At the r²SCAN, at 300 K with vibrations level, AlCu2Sc (Fm-3m) shows a r2SCAN volume at 300 K including vibrational effects of 14.81 Å3/atom.
According to r²SCAN, at 300 K with vibrations, Sc3CBi (Pm-3m) has a r2SCAN volume at 300 K including vibrational effects of 19.19 Å3/atom.
According to r²SCAN, at 300 K with vibrations, Zr3Ca2O8 (C2/m) has a r2SCAN volume at 300 K including vibrational effects of 14.46 Å3/atom.
At the r²SCAN, at 300 K with vibrations level, WMo3 (Pm-3n) shows a r2SCAN volume at 300 K including vibrational effects of 16.03 Å3/atom.
At the r²SCAN, at 300 K with vibrations level, Co7Fe (Im-3m) shows a r2SCAN volume at 300 K including vibrational effects of 11.16 Å3/atom.
According to r²SCAN+rVV10, at 300 K with vibrations, SbTe (P-3m1) has a r2SCAN volume at 300 K including vibrational effects of 32.86 Å3/atom.
At the r²SCAN, at 300 K with vibrations level, zinc-blende aluminium phosphide shows a r2SCAN volume at 300 K including vibrational effects of 20.69 Å3/atom.
According to r²SCAN, at 300 K with vibrations, Zr5Hf3N8 (P-6m2) has a r2SCAN volume at 300 K including vibrational effects of 12.00 Å3/atom.
At the r²SCAN, at 300 K with vibrations level, Zn2GeSiP4 (I-4) shows a r2SCAN volume at 300 K including vibrational effects of 19.55 Å3/atom.
According to r²SCAN, at 300 K with vibrations, gallium(III) phosphide has a r2SCAN volume at 300 K including vibrational effects of 20.40 Å3/atom. In the lab, GaP (F-43m) shows a volume of 20.24 Å³/atom (diffraction).
According to r²SCAN+rVV10, at 300 K with vibrations, La4Bi3 (I-43d) has a r2SCAN volume at 300 K including vibrational effects of 34.58 Å3/atom.
At the r²SCAN, at 300 K with vibrations level, Zn9Pd2Y3 (Immm) shows a r2SCAN volume at 300 K including vibrational effects of 17.70 Å3/atom.
At the r²SCAN, at 300 K with vibrations level, Al3Cu13 (Amm2) shows a r2SCAN volume at 300 K including vibrational effects of 12.14 Å3/atom.
At the r²SCAN, at 300 K with vibrations level, Cu5Y3 (Cmcm) shows a r2SCAN volume at 300 K including vibrational effects of 19.04 Å3/atom.
At the r²SCAN, at 300 K with vibrations level, Mg2TiO4 (P4122) shows a r2SCAN volume at 300 K including vibrational effects of 10.85 Å3/atom.
At the r²SCAN, at 300 K with vibrations level, IrSc3 (Pnma) shows a r2SCAN volume at 300 K including vibrational effects of 21.62 Å3/atom.
At the r²SCAN+rVV10, at 300 K with vibrations level, RbGeH (P21/m) shows a r2SCAN volume at 300 K including vibrational effects of 25.42 Å3/atom.
At the r²SCAN, at 300 K with vibrations level, Ni3MgP2 (C2/m) shows a r2SCAN volume at 300 K including vibrational effects of 12.64 Å3/atom.
At the r²SCAN, at 300 K with vibrations level, SnMgP2 (I-42d) shows a r2SCAN volume at 300 K including vibrational effects of 25.18 Å3/atom.
According to r²SCAN+rVV10, at 300 K with vibrations, SnCdCu2Te2S2 (C2) has a r2SCAN volume at 300 K including vibrational effects of 25.23 Å3/atom.
At the r²SCAN+rVV10, at 300 K with vibrations level, pilsenite (Bi4Te3) shows a r2SCAN volume at 300 K including vibrational effects of 35.07 Å3/atom. In the lab, it shows a volume of 34.22 Å³/atom (diffraction).
At the r²SCAN, at 300 K with vibrations level, ZnIn2GeN4 (I-42m) shows a r2SCAN volume at 300 K including vibrational effects of 13.50 Å3/atom.
According to r²SCAN, at 300 K with vibrations, Y6Sr2BaO12 (P-6) has a r2SCAN volume at 300 K including vibrational effects of 15.19 Å3/atom.
At the r²SCAN, at 300 K with vibrations level, B2AsP (P-4m2) shows a r2SCAN volume at 300 K including vibrational effects of 12.76 Å3/atom.